DFT results

According to PBEsol, trigonal Ge3Si (P3m1) (-4.5% biaxial strain in the (0001) plane) has a compression modulus of 101 GPa.
At the PBEsol level, rhombohedral HfMg2B6 (R-3m) shows a compression modulus of 188 GPa.
According to r²SCAN, Ti3W3Al2 (R32) has a compression modulus of 181 GPa.
According to PBEsol, cubic ZrRu3 (Pm-3m) has a compression modulus of 249 GPa.
At the PBEsol level, CsCl-type RhIn (Pm-3m) shows a compression modulus of 176 GPa.
At the PET-OMAD-S (machine-learned potential) level, anti-CdCl2-type cesium monoxide (R-3m) (at 4.5 GPa) shows a compression modulus of 32 GPa.
At the PET-OMAD-S (machine-learned potential) level, tetragonal RuRhNiAl3 (P4mm) shows a compression modulus of 182 GPa.
According to PBEsol, L10 PdCd has a compression modulus of 139 GPa.
At the PBEsol level, BaMg3S4 (Pm-3m) shows a compression modulus of 62 GPa.
According to PET-MAD-S 1.6 (machine-learned potential), tetragonal potassium tetrafluoropalladate(II) (K2PdF4) (P4/mmm) has a compression modulus of 25 GPa.
According to PBEsol, ilmenite magnesium titanium trioxide (at 5 GPa) has a compression modulus of 196 GPa. As measured, MgTiO3 (R-3) has a bulk modulus of 161 GPa (single crystal, high-pressure single-crystal X-ray diffraction).
According to PBEsol, orthorhombic Si2CSn (Fmm2) (+2% uniaxial strain along [001]) has a compression modulus of 94 GPa.
At the PET-OMAD-S (machine-learned potential) level, monoclinic Na3ScIn2S6 (C2/m) shows a compression modulus of 50 GPa.
At the SevenNet-l3i5 (machine-learned potential) level, L12 PdPt3 shows a compression modulus of 223 GPa.
At the PBEsol level, cubic Mg3PbSe4 (Pm-3m) shows a compression modulus of 60 GPa.
According to r²SCAN, TiTaW2 (P4mm) has a compression modulus of 212 GPa.
According to PBEsol, perovskite-type LuRh3B has a compression modulus of 211 GPa.
At the PET-MAD-S 1.6 (machine-learned potential) level, trigonal AuCu2In (P-3m1) shows a compression modulus of 104 GPa.
According to PBEsol, antifluorite dilithium sulfide (at 5 GPa) has a compression modulus of 61 GPa. Experiment gives Li2S (Fm-3m) at ambient pressure a bulk modulus of 52 GPa.
According to PBEsol, rhombohedral Sr2AsBr (R-3m) has a compression modulus of 30 GPa.
According to PET-MAD-S 1.6 (machine-learned potential), rhombohedral MoTaC2 (R3m) has a compression modulus of 226 GPa.
According to PBEsol, TiTaNb2C4 (P4/mmm) has a compression modulus of 316 GPa.
At the PBEsol level, tetragonal GaAl2NAs2 (I-4m2) shows a compression modulus of 94 GPa.
At the PBEsol level, LiNiH2 (P4/mmm) shows a compression modulus of 120 GPa.
At the PBEsol level, trigonal PdAuGaSb (P3m1) shows a compression modulus of 112 GPa.
At the r²SCAN level, Hf3MoN4 (P-6m2) shows a compression modulus of 288 GPa.
At the r²SCAN level, tetragonal TiAgAl2 (P4/mmm) shows a compression modulus of 119 GPa.
At the AM05 level, B3 beryllium monosulfide shows a compression modulus of 94 GPa. Experiment gives it a bulk modulus of 105 GPa.
According to PET-OMAD-S (machine-learned potential), CaPbSe2 (P4/mmm) has a compression modulus of 48 GPa.
At the PET-OMAD-S (machine-learned potential) level, cubic calcium boride (CaB6) (Pm-3m) shows a compression modulus of 142 GPa. In the lab, it shows a bulk modulus of 170 GPa (powder, synchrotron XRD in a diamond anvil cell at room temperature).
According to PBEsol, beta-cristobalite-type germanium oxide (I-42d) has a compression modulus of 27 GPa. In experiments on GeO2 (argutite, P42/mnm), the bulk modulus is 258 GPa (isothermal).
According to PET-OMAD-S (machine-learned potential), cubic Cr3Sn (Pm-3n) has a compression modulus of 213 GPa.